Simulation summary

Q: What does PET-OMAD-S (machine-learned potential) give for rhombohedral In2O3 (-1% biaxial strain in the (0001) plane)?
A: The volume is 12.7 A^3/atom.
In experiments on unstrained In2O3 (R-3c), the volume is 12.61 Å³/atom (diffraction).

Q: What does SevenNet-l3i5+D3(BJ) (machine-learned potential) give for orthorhombic H2O [Cmc2_1]?
A: The volume is 9.6 A^3/atom.
Experiment gives it a volume of 10.72 Å³/atom (diffraction).

Q: What does PET-OMat-S (machine-learned potential) give for trigonal ordered In0.75Ga0.25N [P3m1] (-1.6% uniaxial strain along [0001])?
A: The volume is 14.9 A^3/atom.

Task: estimate the DFT (LDA) result for monoclinic Sc2GaAlSe6 [Cm].
Answer: volume 22.1 A^3/atom

Q: What does SevenNet-0 (machine-learned potential) give for hexagonal ordered Ge1.5Sn1.5N4 [P-6]?
A: The volume is 14.9 A^3/atom.

Q: What does DFT-PBE give for monoclinic SnGeSi4O12 [C2] (+2% biaxial strain in the (001) plane)?
A: The volume is 14.8 A^3/atom.

Q: What does PET-OMat-S (machine-learned potential) give for rhombohedral K5CuSb2 [R-3m] (-2.4% biaxial strain in the (0001) plane)?
A: The volume is 35.3 A^3/atom.

Task: estimate the DFT-PBE result for InBSb2 [R3m] (at 3 GPa).
Answer: volume 25.4 A^3/atom

Q: What does PET-OMat-S (machine-learned potential) give for monoclinic InGa4AlN6 [Cm] (-1% biaxial strain in the (010) plane)?
A: The volume is 12.1 A^3/atom.

Q: What does DFT-PBEsol give for CuPt-ordered In0.5Ga0.5As [R3m] (+3.6% biaxial strain in the (0001) plane)?
A: The volume is 26.9 A^3/atom.

Task: estimate the EAM (force field) result for trigonal CoPtCu [P3m1] (+1.6% biaxial strain in the (0001) plane).
Answer: volume 12.6 A^3/atom

Q: What does Stillinger-Weber (force field) give for trigonal ordered Hg0.5Zn0.5S [P3m1]?
A: The volume is 22.3 A^3/atom.